| compound | space group | system | theory | remark | result | experimental value |
|---|---|---|---|---|---|---|
| ordered In₀.₅Ga₀.₅N | P4̄m2 | - | DFT (PBEsol) | - | calculated band-gap energy 0.29 eV | In0.5Ga0.5N (alloy, wurtzite, P63mc): band gap = 1.75 eV (film, 295 K, optical absorption) |
| Li₂CuPb | F4̄3m | - | PET-OMat-S (machine-learned potential) | - | longitudinal sound velocity vl (polycrystalline) 3.312 km/s; transverse acoustic velocity vT in polycrystalline form 1.858 km/s; θD from the mean sound velocity 240.4 K | - |
| wurtzite ZnS | - | under biaxial strain of +3% in the (0001) plane, other dimensions fixed | hybrid DFT (HSE06) | - | calculated band-gap energy 3.28 eV | unstrained ZnS (2H, P63mc): band gap = 3.91 eV (2 K, gap at Gamma) |
| CaZnO₂ | I4₁/amd | - | DFT-LDA | doubtful | hole effective mass (harmonic mean over directions) 1.134 m_e | - |
| rock-salt SnAs | Fm3̄m | ε = +2% along [001], all other strain components zero | DFT (r2SCAN) | - | basal-plane ρλ 9.641 10⁻¹⁶ Ω m²; ρ0 × λ (∥ c) 9.779 10⁻¹⁶ Ω m²; strain-induced change in total energy 4.385 meV per atom; longitudinal stress in uniaxial tension (+) or compression (−) 2.795 GPa | - |
| LaLuV₂O₈ | I4̄m2 | - | DFT (PBEsol) | - | εs 12.8 | - |
| ε-FeSi | - | P = 16 GPa | PET-OMAD-S (machine-learned potential) | - | longitudinal sound velocity vl (polycrystalline) 8.535 km/s; transverse acoustic velocity vT in polycrystalline form 4.760 km/s; θD from the mean sound velocity 732.1 K | FeSi (P213) at ambient pressure: Debye temperature = 515 K (calorimetric) |
| ordered K₀.₅Na₁.₅O | Pn3̄m | - | PET-OMAD-S (machine-learned potential) | - | Voigt–Reuss–Hill shear modulus 9.87 GPa; VRH Young's modulus 27.49 GPa; highest phonon frequency at q = 0 for the cell used in the calculation 395.5 1/cm; ΔH_mix relative to Na₂O (Fm3̄m) and K₂O (Fm3̄m) 65.67 meV per atom; Poisson's ratio (Hill) 0.393; longitudinal sound velocity vl (polycrystalline) 4.853 km/s | - |
| hexagonal MoP | - | P = 6 GPa | DFT (r2SCAN) | - | basal-plane ρλ 12.83 10⁻¹⁶ Ω m²; ρ0 × λ (∥ c) 9.065 10⁻¹⁶ Ω m² | - |
| Na7LiO4 | P-43m | - | DFT (PBE) | - | mean clamped-ion dielectric constant 3.192; zero-frequency electronic refractive index (directional average) 1.786; birefringence Δn (ne − no) 0.000 | - |
| TiWAl₂ | P4/mmm | - | PET-MAD-S 1.6 (machine-learned potential) | - | lowest optical-branch frequency at the BZ center (negative for an imaginary mode) 132.0 1/cm | - |
| Ta₂NbC₃ | I4/mmm | - | DFT (PBE) | - | formation enthalpy -0.64 eV/atom | - |